Calculated properties

crystal; symmetry; case; theory; volume [Å³ per atom]; experiment
trigonal C3PbSn2; P3m1; -; PBE; 17.7; -
cubic Al3Mn; Pm-3m; -; PBEsol; 13.9; -
orthorhombic F4MgPb; Pmn21; -; PET-MAD-S 1.6 (machine-learned potential); 13.0; -
tetragonal sodium tetrathiophosphate (Na3PS4); P-421c; at p = 3 GPa; PET-OMat-S (machine-learned potential); 19.8; Na3PS4 (P-421c) at ambient pressure: volume = 21.44 Å³/atom (300 K, diffraction)
tetragonal Bi2CdGe; I-42d; -; r2SCAN; 34.8; -
double perovskite Ba2CaO6Te; -; at p = 3 GPa; PET-OMat-S+D3(BJ) (machine-learned potential); 14.7; -
alpha-Sn; Fd-3m; -; r2SCAN; 35.3; volume = 34.19 Å³/atom (diffraction)
hexagonal C2SiTa; P63mc; under uniaxial strain of -2.25% in the [1-100] direction; PET-OMAD-S (machine-learned potential); 12.1; -
rhombohedral ordered In0.5Ga0.5P; R3m; -; PBE; 23.6; -
tetragonal Co2Si2Zr; I4/mmm; -2% (110) biaxial strain; PBE; 13.2; -
tetragonal AlLa2O6Ru; P4/mmm; -; PBEsol; 11.4; -
hexagonal zinc telluride; P63mc; -; Stillinger-Weber (force field); 28.4; volume = 27.59 Å³/atom (diffraction)
zinc-blende ZnSe; F-43m; -1% (111) biaxial strain; PBEsol+D3(BJ); 21.5; unstrained ZnSe (F-43m): volume = 22.55 Å³/atom (diffraction)
Ga7BAs8; Pm; -; r2SCAN; 21.4; -
rhombohedral trimanganese tellurate (Mn3TeO6); R-3; under uniaxial strain of +1% in the [11-20] direction; MACE-MPA-0 (machine-learned potential); 12.8; unstrained Mn3TeO6 (R-3): volume = 12.11 Å³/atom (293 K, diffraction)
orthorhombic arsenious oxide (As2O3); Pccn; -; PBE; 17.2; As2O3 (P21/c): volume = 15.41 Å³/atom (diffraction)
monoclinic MoSi6VZr; P2; -0.8% (001) biaxial strain; PET-MAD-S 1.6 (machine-learned potential); 13.8; -
ScGaN2; R-3m; -; PBEsol; 10.3; -
hexagonal B5GaN6; P-62m; -; PET-OMAD-S+D3(BJ) (machine-learned potential); 9.4; -
W2Mo2Ge3Si5; Pm; -; PBEsol; 13.9; -
27R-carborundum; R3m; under uniaxial strain of +0.75% in the [1-100] direction; PET-OMAD-S (machine-learned potential); 10.4; unstrained SiC (27-layer polytype, R3m): volume = 10.34 Å³/atom (diffraction)
orthorhombic ordered Mg0.75Zn0.25O; Cmmm; -; MACE-MPA-0 (machine-learned potential); 9.8; -
PdAu3Sn; P3m1; -; PET-OMat-S (machine-learned potential); 20.2; -
tetragonal AgIn2; I4/mmm; at p = 1 GPa; LDA; 20.7; AgIn2 (I4/mcm) at ambient pressure: volume = 22.17 Å³/atom (diffraction)